As measured, Co0.75Mn0.25 (alloy, Fm-3m) has a saturation moment per atom of 0.5 μB (magnetisation). According to DFT-r2SCAN, Co3Mn (space group Pmmm) has a total magnetic moment per atom of 2.2 μ_B/atom.